DFT results

At the r²SCAN level, Ni (space group Fm-3m) shows a C$_{12}$ of 171.1 GPa, a C$_{44}$ of 144.2 GPa, a maximum site-projected spin moment of 0.766 μ_B, a VRH Poisson's ratio of 0.289, a polycrystalline longitudinal sound velocity of 6.201 km/s and a v$_{t}$ (polycrystal) of 3.375 km/s. Experimentally, it has a C12 of 150 GPa (fcc, single crystal), a C44 of 118.5 GPa (single crystal, magnetically saturated), an ordered moment of 0.6 μB (for Ni, reduced to saturation at 0 K), a Poisson's ratio of 0.31 (fcc, 298 K), a longitudinal speed of sound of 6040 m/s (298 K) and a transverse speed of sound of 3 km/s (polycrystal, 295 K).

According to GGA-PBEsol, Co (space group Fm$\bar{3}$m) has a C$_{12}$ of 195.3 GPa, a C$_{44}$ of 168.6 GPa, a maximum site-projected spin moment of 1.728 μ_B, a VRH Poisson's ratio of 0.288, a polycrystalline longitudinal sound velocity of 6.551 km/s and a v$_{t}$ (polycrystal) of 3.573 km/s. Experimentally, it has a C12 of 160 GPa (298 K), a C44 of 92 GPa (298 K) and a Poisson's ratio of 0.337 (β (fcc), 298 K). Experimentally, Co (P63/mmc) has a transverse speed of sound of 3000 m/s, or 3 km/s. Experimentally, Co (cubic close-packed (fcc), nanocrystalline, Fm-3m) has an ordered moment of 1.8 μB (film, 21.6 nm, for Co, 300 K, SQUID magnetometry). Experimentally, Co (hcp, P63/mmc) has a longitudinal speed of sound of 5730 m/s (293 K).

According to LDA, Fe (space group Im$\bar{3}$m) (starting from a body-centered cubic lattice) has a C$_{12}$ of 200.6 GPa, a C$_{44}$ of 153.4 GPa and a maximum site-projected spin moment of 1.917 μ_B. As measured, it has a C12 of 136 GPa (single crystal, 300 K), a C44 of 121.9 GPa (extrapolated to 0 K, ultrasonic) and an ordered moment of 2.175 μB (α, for Fe, 300 K, spin moment).